1. CuBe2AlSe4 [#82]: DFT-r2SCAN bulk modulus 76 GPa
2. Sc2O2S [P-3m1]: DD-r2SCANH computed band gap 3.59 eV
3. TiNbB4 [#63]: DFT-r2SCAN formation energy -0.96 eV/atom
4. RaInO3 [#221]: DFT-r2SCAN mean linear thermal expansion at 300 K in the full quasi-harmonic approximation by r2SCAN 14.7 10⁻⁶/K, share of the positive part of the expansion at 300 K that modes with a negative Grüneisen parameter cancel, by r2SCAN 0.00 %, product of Young's modulus and the square of r2SCAN's mean linear expansion at 300 K 19.5 J/(m³ K²)
5. ScTiN2 [#166]: DFT-PBEsol volume 10.1 Å³/atom
6. Ta2Mo3 [#139]: DFT-r2SCAN formation energy -0.20 eV/atom
7. Ca9Zr5Sn4N18 [#12], (110)-oriented surface: r2SCAN+rVV10 ionization potential 3.97 eV
8. Bi4Ta18O13 [#123]: DFT-r2SCAN volume 15.7 Å³/atom
9. L12 LuGa3: DFT-PBEsol formation energy -0.53 eV/atom [measured: formation enthalpy = -209 kJ/mol (high-temperature direct synthesis calorimetry)]
10. Ga3Ir4As3Se6 [#148]: r2SCAN+rVV10 volume 19.8 Å³/atom
11. Cu2InGaO4 [P-3m1]: r2SCAN+rVV10 bulk modulus 157 GPa
12. CaNiIn2 [#63]: r2SCAN, from the optical spectrum plasma energy of the free electrons 4.64 eV
13. delafossite CuRhO2 [#166]: r2SCAN+rVV10 computed band gap 1.00 eV [measured: optical gap = 1.9 eV (roughly, at an unstated temperature, by diffuse reflectance, on a powder)]
14. vanadium antimonate [#88]: DFT-r2SCAN volume 12.0 Å³/atom
15. Ca2LaGeN [#127], (100)-oriented surface: DFT-r2SCAN ionization potential 2.02 eV
16. YMg2SbO6 [#12], (010)-oriented surface: DFT-r2SCAN ionization potential 6.25 eV